Computed values

vdW-DF2 gives Mn2Fe3Co2Pt in C2/m (+3.6% uniaxial strain along [001]) a net moment of 2.12 μB/atom.
PBEsol+D3 gives NaCaAs in F-43m an energy of formation of -0.93 eV/atom.
optB88-vdW predicts that ZnBi2 in P-3m1 (remark: doubtful: the cells may differ in a second way, such as a distortion that only some of them made, so their differences needn't come from the stated change) has a density of states within about 0.2 eV of the Fermi level of 0.476 states/eV per atom.
DFT (PBEsol) predicts that MgMn2Pt9 in P4/mmm has a density of states within about 0.4 eV of the Fermi level of 0.776 states/eV per atom, a spin polarisation near the Fermi level of 22.13 % and a largest spin moment on one atom of 3.683 μB.
r²SCAN+D4+SOC predicts that C6H6N2O2Te in P-1 (under an applied pressure of 2 GPa) has a volume of 10.2 Å³/atom.
optB88-vdW predicts that C6H6IP in P2_1/m (under uniaxial strain of -2.4% in the [010] direction) has a mean electron mass of 1.17 m_e.
DFT (PBEsol) gives Bi2CN2O2 in P-3m1 a mean electron mass of 0.67 m_e.
DFT (PBEsol) gives Ru2Rh4Ni5 in P-1 an energy of formation of 0.07 eV/atom.
DFT (PBEsol) gives Cr3W3Ge2 in R32 a density of states within about 0.2 eV of the Fermi level of 0.644 states/eV per atom.
r2SCAN meta-GGA predicts that MgPb4SSe4 in I4/m (under an applied pressure of 1.5 GPa) has a mean electron mass of 0.22 m_e.
r²SCAN+D3(BJ) predicts that C14H16Cl2N2O6 in P-1 (under an applied pressure of 4 GPa) has a hole mass (harmonic mean over directions) of 3.305 m_e.
HSE06 hybrid DFT predicts that TaCo in Cmcm has a bulk modulus of 255 GPa.
MACE-MPA-0 (machine-learned potential) gives YHfNi2 in P4/mmm a bulk modulus of 96 GPa.
r2SCAN meta-GGA predicts that RuFe8 in I4/mmm has a net moment of 2.38 μB/atom.
r2SCAN meta-GGA gives USb2 in P4/nmm (+1.5% uniaxial strain along [100]) (remark: doubtful: the cells may be in different spin or electronic states, so their differences needn't come from the stated change) a reflectance at 589 nm of 51.91 %, a refractive index at 589 nm of 3.289, an extinction coefficient at 589 nm of 2.994, a refractive index at 193 nm of 1.618 and an extinction coefficient at 193 nm of 2.709.
vdW-DF gives α-N in Pa-3 a calculated smallest direct gap of 7.009 eV. Measurements on N2 (Pa-3) find an optical gap of 8.5 eV (film, 6 K, VUV absorption).
DD-r²SCANH gives wurtzite ZnS in P6_3mc ([1-100], [11-20] shear strain component = +1.2%) a calculated band gap of 3.78 eV. As measured, unstrained ZnS (2H, P63mc) has a band gap of 3.91 eV (2 K, gap at Gamma).
DFT-LDA gives Xe in P63/mmc a volume of 49.3 Å³/atom.
rVV10 predicts that C4H8N10O8 in P-1 (at 3 GPa) has a volume of 8.7 Å³/atom. Measurements on C4H8N10O8 (P-1) at ambient pressure find a volume of 9.79 Å³/atom (296 K, diffraction).
DFT (PBEsol) gives Fe7Co in Pmmm a volume of 10.9 Å³/atom.
HSE06 hybrid DFT predicts that Cd3MgS2Te2 in R3m has an energy of formation of -0.78 eV/atom.
HSE06 hybrid DFT gives K6AsBi in P-6m2 (biaxially strained by +0.5% in the (10-10) plane) a calculated smallest direct gap of 0.519 eV, an energy relative to the unstrained cell of 0.114 meV/atom and a mean in-plane stress, positive in tension of 0.121 GPa.
vdW-DF2 predicts that YNi4B in P6/mmm (at 5 GPa) has a calculated band gap of 0.00 eV. Experiment gives YNi4B (P6/mmm) at ambient pressure a band gap of 0 eV (a metal, no gap).
AM05+SOC predicts that Hf2VS6 in R-3 (at 3 GPa) has a net moment of 0.11 μB/atom.
TASK gives As2SeOBr2 in Pm a calculated smallest direct gap of 2.060 eV.
DFT-LDA gives Mn2Co4AlGe in P4/mmm (under uniaxial strain of +3% in the [001] direction) a calculated band gap of 0.00 eV.
HSE06 hybrid DFT gives C4Si in R3m (under uniaxial strain of -2.4% in the [0001] direction) a calculated band gap of 2.69 eV.
HSEsol predicts that In5AlP4As2 in P3m1 (+2% biaxial strain in the (11-20) plane) has a calculated band gap of 0.62 eV.
PBEsol+D3(BJ) gives CaC4O4 in I4_1/amd (under uniaxial strain of -0.8% in the [100] direction) a calculated smallest direct gap of 3.954 eV.
HSE06+D3(BJ) predicts that C4N5Se3 in P-1 (under an applied pressure of 4.5 GPa) has a volume of 12.3 Å³/atom.
DFT (PBEsol) predicts that Ti2Zr2O in P4/mmm has a bulk modulus of 148 GPa.
DFT-LDA gives MgScPdNi in F-43m an energy of formation of -0.59 eV/atom.